DFT results

Na2UF6 (Immm) by r2SCAN meta-GGA -> crystallographic density D$_x$ 5.31 g cm⁻³, formation energy with respect to competing phases 9 meV atom⁻¹, atomisation energy per atom 5.05 eV per atom [experiment: density 5.06 g/cm³ (γ, orthorhombic, X-ray diffraction)]
MnCuP (manganese copper phosphide) (P$\bar{6}$2m, No. 189) by r2SCAN meta-GGA -> atomic volume 13.5 Å^3/atom
Rb$_2$LiPO$_4$ (Cmc2$_1$, No. 36) by r2SCAN meta-GGA -> E$_f$ -2.46 eV per atom
NiV2Se4 (C2/m) by DFT (PBE) -> E$_f$ -0.59 eV per atom
BiMnO$_3$ (bismuth manganite) (C2/c, No. 15) by r2SCAN+U -> crystallographic density D$_x$ 8.30 g cm⁻³ [experiment: BiMnO3 (perovskite): density 8.43 g/cm³ (from unit-cell volume)]
MnVO$_4$ (manganese vanadium oxide) (Pc, No. 7) by r2SCAN+U -> maximum local moment m$_{max}$ 3.31 μ_B, saturation magnetization 0.77 T, energy of the lowest non-ferromagnetic order relative to the ferromagnetic state 7 meV per magnetic atom
NbOBr$_2$ (niobium oxide dibromide) (C2, No. 5) by r2SCAN+rVV10 -> incompressibility 33 GPa
CoRhAs (Pnma) by r2SCAN meta-GGA -> crystallographic density D$_x$ 10.13 g cm⁻³, formation energy with respect to competing phases 115 meV atom⁻¹, atomisation energy per atom 4.60 eV per atom, density of states at the Fermi level 0.52 per eV per atom
CaMn$_2$SnS$_6$ (calcium manganese tin sulfide) (C2/m, No. 12) by r2SCAN meta-GGA -> maximum local moment m$_{max}$ 3.67 μ_B, saturation magnetization 0.00 T, energy of the lowest non-ferromagnetic order relative to the ferromagnetic state -19 meV per magnetic atom
MgCu2SiTe4 (I-4) by HSEsol -> net spin moment 0.00 Bohr magnetons per atom
LuCuSbF (P4/nmm, No. 129) by r2SCAN meta-GGA -> crystallographic density D$_x$ 9.12 g cm⁻³, formation energy with respect to competing phases 169 meV atom⁻¹, atomisation energy per atom 4.61 eV per atom
ScTiFeSi$_2$ (scandium titanium iron silicide) (C2/m, No. 12) by r2SCAN meta-GGA -> maximum local moment m$_{max}$ 1.34 μ_B, saturation magnetization 0.00 T, magnitude of the spin polarization at the Fermi level 0.0 %, energy of the lowest non-ferromagnetic order relative to the ferromagnetic state -37 meV per magnetic atom
K$_2$BeF$_4$ (potassium tetrafluoroberyllate) (F$\bar{4}$3m, No. 216) by HSE06 hybrid DFT -> net spin moment 0.00 Bohr magnetons per atom
KEuCl$_3$ (potassium europium chloride) (Cmcm, No. 63) by r2SCAN+rVV10 (remark: the magnetic order is undecided) -> net spin moment 1.40 Bohr magnetons per atom
Li8CuO4(O2)3 (P4/mmm) by DFT (PBE) -> crystallographic density D$_x$ 2.16 g cm⁻³, formation energy with respect to competing phases 176 meV atom⁻¹, atomisation energy per atom 3.62 eV per atom, density of states at the Fermi level 0.21 per eV per atom
YNi4B4 (P42/n) by r2SCAN meta-GGA -> atomic volume 10.4 Å^3/atom
CrReRuP (chromium rhenium ruthenium phosphide) (I$\bar{4}$, No. 82) by r2SCAN meta-GGA -> maximum local moment m$_{max}$ 2.19 μ_B, saturation magnetization 0.00 T, magnitude of the spin polarization at the Fermi level 0.0 %, energy of the lowest non-ferromagnetic order relative to the ferromagnetic state -63.9 meV per magnetic atom
NbV2Si (Ama2) by r2SCAN meta-GGA -> net spin moment 0.23 Bohr magnetons per atom
Cs$_2$ScInSe$_4$ (cesium scandium indium selenide) (Fddd, No. 70) by DFT (PBE) -> calculated energy gap 2.02 eV
Sr$_3$Ga$_2$Al$_2$ intermetallic (Immm, No. 71) by r2SCAN meta-GGA -> atomic volume 29.9 Å^3/atom
LiTaIrIn intermetallic (F$\bar{4}$3m, No. 216) by DFT (PBE) -> crystallographic density D$_x$ 12.80 g cm⁻³, atomisation energy per atom 5.25 eV per atom
Cs$_2$PdCl$_6$ (cesium hexachloropalladate(IV)) (Fm$\bar{3}$m, No. 225) by HSE06 hybrid DFT -> calculated direct gap E$_g$^dir 2.50 eV
Lu2S3 (Pnma) by DFT (PBE) -> atomic volume 20.5 Å^3/atom
CsLi$_2$Ba$_2$CaF$_9$ (P6$_3$/mmc, No. 194) by r2SCAN meta-GGA -> crystallographic density D$_x$ 4.79 g cm⁻³, atomisation energy per atom 4.88 eV per atom
LiScZrO4 (Pmc21) by r2SCAN meta-GGA -> atomic volume 11.9 Å^3/atom
Cr$_3$O(SeO$_3$)$_2$F$_5$ (P1, No. 1) by r2SCAN+rVV10 -> E$_f$ -1.94 eV per atom
NaLaMg$_7$As$_6$ (sodium lanthanum magnesium arsenide) (R3, No. 146) by r2SCAN meta-GGA -> net spin moment 0.00 Bohr magnetons per atom
Bi$_2$TeSe$_2$ (Pnma, No. 62) by r2SCAN+rVV10 -> calculated energy gap 0.99 eV [experiment: Bi2TeSe2 (alloy, R-3m): band gap 0.25 eV (ARPES at 10-80 K)]
CsNaLu$_2$O$_4$ (cesium sodium lutetium oxide) (R$\bar{3}$m, No. 166) by HSE06 hybrid DFT -> atomic volume 15.4 Å^3/atom
half-Heusler ZrPdSn by DFT (PBEsol) -> E$_f$ -0.83 eV per atom
NaAg2AlF6 (Fm-3m) by r2SCAN meta-GGA -> net spin moment 0.00 Bohr magnetons per atom
Sr$_2$MnFeO$_6$ (strontium manganese iron oxide) (Fm$\bar{3}$m, No. 225) by r2SCAN+U -> atomic volume 11.4 Å^3/atom